DFT-PBEsol run on Zr4CrN5 (R-3m, No. 166), +2.4% strain applied along the [0001] axis finished: density of states within about 0.2 eV of the Fermi energy = 0.301 states/eV per atom, spin polarisation in the vicinity of the Fermi level = -15.86 %, max. atomic spin moment ms = 2.126 μB, strain energy Es = 6.237 meV atom⁻¹, uniaxial stress (+ tensile, − compressive) = 7.814 GPa
DFT (LDA) run on CrPt6Bi (P4/mmm, No. 123) finished: density of states within about 0.2 eV of the Fermi energy = 1.102 states/eV per atom, spin polarisation in the vicinity of the Fermi level = 55.24 %, max. atomic spin moment ms = 2.555 μB
DFT-r2SCAN run on W2Ga3 (P-1, No. 2), in the unit cell of V2Ga3 finished: density of states within about 0.2 eV of the Fermi energy = 0.488 states/eV per atom
DFT-r2SCAN run on VSn2 (P6222, No. 180) finished: density of states within about 0.2 eV of the Fermi energy = 0.243 states/eV per atom, spin polarisation in the vicinity of the Fermi level = -87.41 %, max. atomic spin moment ms = 1.192 μB, structural energy difference relative to the P6422 form = 0.00 meV atom⁻¹
DFT-PBEsol run on Ca2FeIr4Ge3 (P-4m2, No. 115) finished: density of states within about 0.2 eV of the Fermi energy = 0.574 states/eV per atom, spin polarisation in the vicinity of the Fermi level = -29.28 %, max. atomic spin moment ms = 2.619 μB
LAK run on Y3AgPd2Si2Ge (Amm2), +2% uniaxial strain along [100] finished: density of states within about 0.2 eV of the Fermi energy = 0.538 states/eV per atom
optB88-vdW run on Cu3AsTe4 (I-42m, No. 121), +4.5% [110]/[001] shear strain finished: density of states within about 0.2 eV of the Fermi energy = 0.512 states/eV per atom, strain energy Es = 3.810 meV atom⁻¹, τ = 0.939 GPa
DFT-PBEsol run on CoNiCu (P3m1, No. 156) finished: density of states within about 0.2 eV of the Fermi energy = 1.057 states/eV per atom, average Fermi velocity = 3.010 10⁵ m/s, spin polarisation in the vicinity of the Fermi level = -67.46 %, max. atomic spin moment ms = 1.585 μB, structural energy difference relative to the P4/nmm form = 47.72 meV atom⁻¹
DFT-PBEsol run on YbNi2Ge2 (I4/mmm, No. 139), [001] axis strained by +3%, remaining dimensions unchanged finished: density of states within about 0.2 eV of the Fermi energy = 0.642 states/eV per atom, strain energy Es = 7.067 meV atom⁻¹, uniaxial stress (+ tensile, − compressive) = 4.617 GPa
DFT (LDA) run on TiHfTaSe6 (P3m1) finished: density of states within about 0.2 eV of the Fermi energy = 0.397 states/eV per atom
HISS run on ordered Hf0.5Zr0.5B2 (P6/mmm, No. 191), under biaxial strain of -2% in the (10-10) plane finished: density of states within about 0.2 eV of the Fermi energy = 0.084 states/eV per atom, strain energy Es = 17.71 meV atom⁻¹, average in-plane stress (tensile positive) = -14.77 GPa
DFT-r2SCAN run on NbMo2Pt2Al4 (C222, No. 21), at p = 4 GPa finished: density of states within about 0.2 eV of the Fermi energy = 0.720 states/eV per atom
DFT-r2SCAN run on ZrNi4Au4 (I4/mmm, No. 139), in the unit cell of ZrPd4Au4 finished: density of states within about 0.2 eV of the Fermi energy = 0.557 states/eV per atom
DFT-HSE06 run on Mn2Pt3Au3 (Pmmm, No. 47) finished: density of states within about 0.2 eV of the Fermi energy = 0.218 states/eV per atom, spin polarisation in the vicinity of the Fermi level = 39.67 %, max. atomic spin moment ms = 4.490 μB
MS-B86bl run on Bi3Se4 (R-3m), at 1.5 GPa finished: density of states within about 0.2 eV of the Fermi energy = 0.389 states/eV per atom
DFT-HSE06 run on CaLaZn (I4mm, No. 107) finished: density of states within about 0.2 eV of the Fermi energy = 0.641 states/eV per atom, average Fermi velocity = 3.905 10⁵ m/s
DFT-PBEsol run on Sr2Pt6Si (C2/m, No. 12) finished: density of states within about 0.2 eV of the Fermi energy = 0.337 states/eV per atom, isotropic shear modulus μ (Hill approximation) = 55.29 GPa, aggregate Young's modulus Y (VRH) = 147.8 GPa, ν (Hill average) = 0.337, longitudinal sound velocity vl (polycrystalline) = 4.013 km/s, speed of sound (shear waves, polycrystal) = 1.992 km/s
rSCAN run on Ag2In3Sn (C2/m) finished: density of states within about 0.2 eV of the Fermi energy = 0.398 states/eV per atom
DFT-HSE06 run on HfZr5GaSb2 (Amm2, No. 38), under biaxial strain of -1% in the (001) plane finished: density of states within about 0.2 eV of the Fermi energy = 0.266 states/eV per atom, strain energy Es = 3.086 meV atom⁻¹, average in-plane stress (tensile positive) = -2.298 GPa
DFT-PBEsol run on Pd3Co2 (Cmmm) finished: density of states within about 0.2 eV of the Fermi energy = 1.019 states/eV per atom, spin polarisation in the vicinity of the Fermi level = -73.53 %, isotropic shear modulus μ (Hill approximation) = 76.14 GPa, aggregate Young's modulus Y (VRH) = 203.5 GPa, max. atomic spin moment ms = 1.980 μB, ν (Hill average) = 0.336
DFT-r2SCAN run on TiPt8 (I4/mmm), -3% uniaxial strain along [110] finished: density of states within about 0.2 eV of the Fermi energy = 0.892 states/eV per atom, strain energy Es = 7.849 meV atom⁻¹, uniaxial stress (+ tensile, − compressive) = -5.323 GPa
DFT-PBEsol run on Ni7AlGe2 (I4/mmm, No. 139), in the unit cell of Pt7AlGe2 finished: density of states within about 0.2 eV of the Fermi energy = 0.798 states/eV per atom
WC run on CoRu2Au (P4/mmm, No. 123) finished: density of states within about 0.2 eV of the Fermi energy = 1.344 states/eV per atom, average Fermi velocity = 3.036 10⁵ m/s, spin polarisation in the vicinity of the Fermi level = -17.73 %, max. atomic spin moment ms = 0.823 μB, magnetocrystalline anisotropy energy per unit volume (positive values favor an easy axis) = -0.276 MJ/m³, orbital magnetic moment of the most magnetic element = 0.028 μB
DFT (LDA) run on ordered Ta0.5Nb0.5W (Pmmm, No. 47), under biaxial strain of +3% in the (001) plane finished: density of states within about 0.2 eV of the Fermi energy = 0.693 states/eV per atom, average Fermi velocity = 6.587 10⁵ m/s
DFT-r2SCAN run on Ti5Te4 (I4/m), -0.8% biaxial strain in the (100) plane finished: density of states within about 0.2 eV of the Fermi energy = 0.728 states/eV per atom, strain energy Es = 0.919 meV atom⁻¹, average in-plane stress (tensile positive) = -0.692 GPa
HISS run on GdPt3Ge (P4mm, No. 99), in the unit cell of ScPt3Ge finished: density of states within about 0.2 eV of the Fermi energy = 0.313 states/eV per atom, spin polarisation in the vicinity of the Fermi level = -7.35 %, max. atomic spin moment ms = 7.073 μB
DFT-PBEsol run on RhRu6 (R-3m, No. 166) finished: density of states within about 0.2 eV of the Fermi energy = 1.050 states/eV per atom, isotropic shear modulus μ (Hill approximation) = 205.2 GPa, aggregate Young's modulus Y (VRH) = 511.3 GPa, stiffness matrix element C11 = 647.9 GPa, stiffness matrix element C12 = 200.2 GPa, stiffness matrix element C13 = 160.9 GPa
v2-sregTM run on ordered Ta0.5Nb0.5VSe3 (R3, No. 146) finished: density of states within about 0.2 eV of the Fermi energy = 0.685 states/eV per atom, spin polarisation in the vicinity of the Fermi level = 6.50 %, max. atomic spin moment ms = 1.785 μB
DFT-r2SCAN run on V3FeAl2C2 (P3m1, No. 156), under biaxial strain of -2% in the (0001) plane finished: density of states within about 0.2 eV of the Fermi energy = 0.423 states/eV per atom, spin polarisation in the vicinity of the Fermi level = -26.07 %, max. atomic spin moment ms = 1.838 μB, strain energy Es = 10.98 meV atom⁻¹, average in-plane stress (tensile positive) = -7.830 GPa
r2SCAN+SOC run on AgInGa5 (P4/mmm, No. 123), under biaxial strain of +1.2% in the (110) plane finished: density of states within about 0.2 eV of the Fermi energy = 0.353 states/eV per atom, average in-plane stress (tensile positive) = -0.339 GPa
DFT-PBEsol run on D023 MnPd3 (I4/mmm, No. 139), under biaxial strain of -4.5% in the (001) plane finished: density of states within about 0.2 eV of the Fermi energy = 0.878 states/eV per atom, spin polarisation in the vicinity of the Fermi level = -4.89 %, max. atomic spin moment ms = 3.805 μB, strain energy Es = 40.93 meV atom⁻¹, average in-plane stress (tensile positive) = -11.49 GPa; vs experiment: MnPd3 (I4/mmm): ordered moment = 4 μB (for Mn, give or take 0.2, by neutron diffraction, on a polycrystal)
LAK run on ZrIr7 (Fm-3m) finished: density of states within about 0.2 eV of the Fermi energy = 0.675 states/eV per atom